- Zn2SnSiAs4 (space group P1): PET-OMat-S (machine-learned potential) bulk modulus 55 GPa
- In3Al5P8 (space group No. 160), Ti(Al) (site 4 of 5), 1 in 20: r²SCAN net spin moment of the cell 1 μB, largest spin moment on one atom 0.775 μB
- Nb2IrSi2 (space group No. 127): PBEsol elastic constant C33 215.0 GPa, elastic constant C44 114.1 GPa, Poisson's ratio (Hill average) 0.321, longitudinal speed of sound in a polycrystal 5.940 km/s, transverse speed of sound in a polycrystal 3.050 km/s, elastic Debye temperature 413.4 K
- Fe4PtNi (space group No. 47), (110)-oriented surface, 4.2 Å film: HSE12s (remark: doubtful) work function 4.37 eV
- LaYSc6 (space group No. 187): PET-OMat-S (machine-learned potential) elastic constant C44 22.44 GPa, Poisson's ratio (Hill average) 0.290
- IrGeSe (space group No. 2): r²SCAN lattice constant a 6.148 Å, lattice constant b 6.157 Å, lattice constant c 6.259 Å
- Zr3RuO (space group Cmcm): r²SCAN volume 16.8 Å³ per atom
- Sc2IrCo (space group Fm-3m), neutral Co vacancy, 32-atom cell: HSE06 density of states within about 0.4 eV of the Fermi level 0.405 states/eV per atom, spin polarisation near the Fermi level -11.49 %, net spin moment of the cell 3.764 μB, largest spin moment on one atom 1.755 μB
- Mn (space group No. 63), neutral H(i), 24-atom cell, from the pure elements: HSE06 (remark: doubtful: it includes the strain energy of another functional's geometry) formation energy -0.32 eV
- Cd6S5Se (space group No. 1), As(S) (site 2 of 3), 1 in 15: r²SCAN+rVV10 net spin moment of the cell 1 μB, largest spin moment on one atom 0.362 μB
- pilsenite (Bi4Te3): PBEsol volume 33.7 Å³ per atom [experiment: volume = 34.22 Å³/atom (diffraction)]
- Au3Sn2Sb2 (space group C2/m), (110) surface, 12.1 Å film: HSE06 work function 4.52 eV